Computed values

orthorhombic CaMgPt [Pnma] by r²SCAN => mean atomic volume 21.6 Å3/atom
monoclinic FeAlO2(OH)2 [Pm] by r2SCAN+rVV10 => E_form -1.98 eV/atom
cubic Ge(SeO3)2 [Pa-3] by HSE => theoretical minimum direct energy gap 5.82 eV [measured: Ge(SeO3)2 (P21/c): band gap = 5.27 eV (powder, optical diffuse reflectance)]
orthorhombic NbSnSb [Fmmm] by r2SCAN+rVV10 => E_form -0.24 eV/atom